TaLaBa2O6 (space group C2/m, monoclinic) | DFT-r2SCAN | volume 16.2 Å³ per atom
post-perovskite PtCaO3 | DFT-r2SCAN | volume 11.4 Å³ per atom; vs expt.: volume = 11.40 Å³/atom (diffraction)
TiLi4GeO6 (space group C2/m, monoclinic) | DFT-r2SCAN | volume 8.6 Å³ per atom
Cd4Rh2Ca3 (space group P-62m, hexagonal) | DFT-r2SCAN | volume 22.7 Å³ per atom
UHgO4 (space group Cmmm, orthorhombic) | DFT-r2SCAN | volume 15.5 Å³ per atom
Sn5Cu8Mg11Sb6 (space group C2, monoclinic) | DFT-r2SCAN | volume 21.1 Å³ per atom
Zr4Li6S11 (space group C2/m, monoclinic) | DFT-r2SCAN | volume 18.8 Å³ per atom
Mo2VSiC (space group Cmcm, orthorhombic) | DFT-r2SCAN | volume 12.6 Å³ per atom
Cu12Li18P13 (space group R3, rhombohedral) | DFT-r2SCAN | volume 13.3 Å³ per atom
TaCoPb2O6 (space group Fm-3m, cubic) | r2SCAN+U | volume 12.0 Å³ per atom
AlCoLiSi (space group F-43m, cubic) | DFT-r2SCAN | volume 11.3 Å³ per atom
Os2RbO8Br (space group P6_3/mmc, hexagonal) | r2SCAN+rVV10 | volume 22.1 Å³ per atom
LiNa2SbSe3 (space group Pna2_1, orthorhombic) | r2SCAN+rVV10 | volume 26.2 Å³ per atom
Nb2CCl2 (space group R-3m, rhombohedral) | r2SCAN+rVV10 | volume 15.9 Å³ per atom
Ge3TeI2Br2 (space group Cm, monoclinic) | r2SCAN+rVV10 | volume 31.4 Å³ per atom
NaAg2Cl3 (space group I4/mmm) | DFT-r2SCAN | volume 21.5 Å³ per atom
YLuS2 (space group R-3m, rhombohedral) | DFT-r2SCAN | volume 20.2 Å³ per atom
Na3AsS4 (space group Cmc21) | DFT-r2SCAN | volume 26.1 Å³ per atom
AcTc4Si2 (space group Cmmm) | DFT-r2SCAN | volume 17.9 Å³ per atom
CuPt2Li (space group P-3m1, trigonal) | DFT-r2SCAN | volume 13.7 Å³ per atom
ZnBaNa2 (space group P4mm, tetragonal) | DFT-r2SCAN | volume 35.7 Å³ per atom
SbAsO4 (space group C2/c, monoclinic) | r2SCAN+D4 | volume 12.3 Å³ per atom; vs expt.: SbAsO4 (P21/m): volume = 14.65 Å³/atom (diffraction)
Pt5IrTaTi (space group P4/mmm, tetragonal) | DFT-r2SCAN | volume 15.2 Å³ per atom
IrBaLiH6 (space group P3m1, trigonal) | DFT-PBEsol | volume 11.6 Å³ per atom